First-principles data

When 1T-hafnium disulfide is calculated with LDA, the calculated Eg is 0.7 eV. Experimentally, HfS2 (P-3m1) has a band gap of 2.0 eV (1T layered).